DFT results

According to RPBE, hcp Cd in P63/mmc has a density of states within about 0.2 eV of the Fermi level of 0.211 states/eV per atom and a mean Fermi velocity of 14.51 10⁵ m/s. At the PBEsol level, fcc Cu (biaxially strained by -2.4% in the (001) plane) shows a density of 9.478 g/cm³, a mean distance to the nearest neighbour of 2.460 Å, a shortest distance from Cu to its first shell of neighbours of 2.460 Å, a longest distance from Cu to its first shell of neighbours of 2.532 Å and a strain normal to the (001) plane of 3.253 %. In experiments on unstrained Cu (cubic, Fm-3m), the density is 8.92 g/cm³ (293 K). At the PBE level, perovskite CsCaCl3 shows a calculated smallest direct gap of 5.535 eV. At the PBE+D3(BJ) level, tetragonal MgZn2O3 in I-4m2 shows a mean electron mass of 0.23 m_e. According to PBE, rock-salt SrSe in Fm-3m (-0.8% uniaxial strain along [110]) has a hole mass (harmonic mean over directions) of 0.420 m_e. At the EAM (force field) level, Cr3Si-type Mo3Al (6 GPa) shows a volume of 16 Å³/atom. According to PET-MAD-S 1.6 (machine-learned potential), trigonal AuPd2CuSn2 in P-3m1 (remark: without LO-TO splitting) has a top optical phonon of 165 cm-1. According to LDA, B2 YZn in Pm-3m (under uniaxial strain of +3% in the [001] direction) has a volume of 21 Å³/atom. In experiments on unstrained YZn (Pm-3m), the volume is 22.56 Å³/atom (diffraction).